{"compound": "C5FeO5", "space_group": "C2/c", "system": "+2% biaxial strain in the (001) plane", "method": "r²SCAN+D3(BJ)", "calculated band-gap energy [eV]": 3.88}
{"compound": "antiperovskite Ba3SnO", "space_group": "#221", "system": "6 GPa", "method": "MACE-MPA-0 (machine-learned potential)", "mean atomic volume [Å³/atom]": 29.6, "expt.": "Ba3SnO (Pm-3m) at ambient pressure: volume = 32.34 Å³/atom (diffraction)"}
{"compound": "CaZrO3", "space_group": "I4/mcm", "method": "PBEsol", "remark": "doubtful", "directional harmonic mean hole mass ⟨1/mh*⟩⁻¹ [m_e]": 0.817}
{"compound": "anti-La2O3-type Mg3N2", "system": "(11-20) biaxial strain, ε = -1.5%", "method": "r²SCANh", "calculated min. direct gap [eV]": 3.087, "expt.": "unstrained Mg3N2 (anti-bixbyite, Ia-3): band gap = 2.8 eV"}
{"compound": "Pd6CdSb", "space_group": "#123", "method": "r²SCAN", "D_calc [g/cc]": 11.27, "avg. NN distance rNN [Å]": 2.811, "a-axis lattice constant [Å]": 5.646, "c-axis lattice parameter [Å]": 4.034, "average nearest-neighbor distance at the 12-coordinate Cd site [Å]": 2.840}
{"compound": "SrNbNO2", "space_group": "#140", "method": "vdW-DF3-opt2", "mean atomic volume [Å³/atom]": 13.0}
{"compound": "rock-salt NbC", "space_group": "#225", "system": "(110) biaxial strain, ε = +1.6%", "method": "r²SCAN", "D_calc [g/cc]": 7.568, "avg. NN distance rNN [Å]": 2.249, "min. Nb–1NN distance [Å]": 2.249, "first-shell Nb bond distance (max.) [Å]": 2.277, "out-of-plane strain normal to (110) [%]": -0.910, "expt.": "unstrained NbC (Fm-3m): density = 7.8 g/cm³ (298 K)"}
{"compound": "Sn2Si4C3Ge3", "space_group": "#25", "system": "(010) biaxial strain, ε = +1%", "method": "r²SCAN", "mean atomic volume [Å³/atom]": 17.5}
{"compound": "Lu5FeAg4", "space_group": "P4/mmm", "method": "MACE-MPA-0 (machine-learned potential)", "remark": "without LO-TO splitting", "highest phonon wavenumber at q = 0 (without LO–TO splitting) [cm⁻¹]": 133}
{"compound": "Co4ZnGa3", "space_group": "#123", "method": "PET-OMat-S (machine-learned potential)", "incompressibility [GPa]": 170}
{"compound": "InGaZnO4", "space_group": "#160", "method": "r²SCANh", "calculated band-gap energy [eV]": 2.62, "expt.": "InGaZnO4 (R-3m): band gap = 3.5 eV (single crystal)"}
{"compound": "MgCdTe2", "space_group": "#38", "system": "under uniaxial strain of +1% in the [010] direction", "method": "HSE06", "first-shell Te bond distance (max.) [Å]": 2.931, "strain averaged over the two transverse directions [%]": -0.281}
{"compound": "Ag2CdSiS2Se2", "space_group": "#5", "method": "HSE06", "min. Cd–1NN distance [Å]": 2.593, "first-shell Cd bond distance (max.) [Å]": 2.673}
{"compound": "Ti2TaC", "space_group": "P63/mmc", "system": "at 5 GPa", "method": "PBEsol", "mean atomic volume [Å³/atom]": 13.6}
{"compound": "wurtzite MgTe", "space_group": "#186", "system": "shear strain of +5.4% between the [1-100] and [11-20] directions", "method": "HSE06", "electron band mass [m_e]": 0.18}
{"compound": "Mn6RuPd", "space_group": "#200", "method": "PBEsol", "remark": "not the ground state", "magnetization M [μ_B/atom]": 0.73}
{"compound": "Cu7Si2", "space_group": "#164", "system": "3 GPa", "method": "r²SCAN", "relative volume change [%]": -1.774}
{"compound": "Y6As5S", "space_group": "#12", "system": "(001) biaxial strain, ε = +3%", "method": "PBEsol", "mean density of states in a window of roughly ±0.4 eV centred on EF [states/eV per atom]": 0.177, "strain energy Es [meV atom⁻¹]": 18.13, "avg. in-plane stress (+ = tension) [GPa]": 4.177}
{"compound": "Sc3Au2Ag", "space_group": "#123", "method": "MACE-MPA-0 (machine-learned potential)", "single-crystal elastic constant C44 [GPa]": 45.88, "Hill-averaged Poisson ratio": 0.295, "polycrystalline P-wave velocity [km/s]": 3.825, "polycrystalline transverse sound velocity [km/s]": 2.064, "ΘD (elastic) [K]": 252.5}
{"compound": "LuCoAl2", "space_group": "Cmcm", "method": "PBEsol+DMFT", "largest lasting magnetic moment of any d shell in the paramagnetic regime [μB]": 0.125, "highest instantaneous on-site magnetic moment of the d electrons [μB]": 1.356, "quasiparticle mass enhancement factor m*/mb": 1.149}
{"compound": "PbMoO4", "space_group": "#141", "method": "r²SCAN+rVV10", "mean atomic volume [Å³/atom]": 16.9, "expt.": "PbMoO4 (I41/a): volume = 14.90 Å³/atom (diffraction)"}
{"compound": "SnGe2STe2", "space_group": "#164", "method": "LDA", "mean density of states in a window of roughly ±0.2 eV centred on EF [states/eV per atom]": 0.022}
{"compound": "In6MoO12", "space_group": "#148", "method": "B1WC", "calculated band-gap energy [eV]": 3.50}
{"compound": "Pt5CuP", "space_group": "#123", "method": "vdW-DF-C09", "mean density of states in a window of roughly ±0.2 eV centred on EF [states/eV per atom]": 0.759}
{"compound": "Sr2SnI6", "space_group": "R-3m", "method": "HSE06+D3", "calculated band-gap energy [eV]": 2.43}
{"compound": "TiAu4", "space_group": "#87", "method": "PBEsol", "mean density of states in a window of roughly ±0.2 eV centred on EF [states/eV per atom]": 0.690}
{"compound": "CuSnAs", "space_group": "#166", "method": "TM", "mean density of states in a window of roughly ±0.2 eV centred on EF [states/eV per atom]": 0.297}
{"compound": "Hg4SSeTe2", "space_group": "C2", "method": "r²SCAN", "mean atomic volume [Å³/atom]": 31.5}
{"compound": "Cd2SiO4", "space_group": "I4/mmm", "method": "PBEsol", "incompressibility [GPa]": 195, "expt.": "Cd2SiO4 (Fddd): bulk modulus = 119.2 GPa (single crystal, 298 K, single-crystal X-ray diffraction in a diamond-anvil cell to 9.51 GPa)"}
{"compound": "C4H6N2Te4", "space_group": "P-1", "system": "at 1 GPa", "method": "HSE06+D3", "mean atomic volume [Å³/atom]": 15.4}
{"compound": "PtNi2", "space_group": "#164", "system": "cell parameters taken from CoNi2", "method": "PBEsol", "avg. NN distance rNN [Å]": 2.357, "average nearest-neighbor distance at the 12-coordinate Pt site [Å]": 2.484}
{"compound": "Sc4LiCu2Zn", "space_group": "R-3m", "method": "r²SCAN", "mean density of states in a window of roughly ±0.2 eV centred on EF [states/eV per atom]": 0.799, "VRH shear modulus G [GPa]": 36.25, "Hill-averaged Young's modulus [GPa]": 93.57, "single-crystal elastic constant C11 [GPa]": 130.2, "single-crystal elastic constant C12 [GPa]": 51.66, "single-crystal elastic constant C13 [GPa]": 44.20}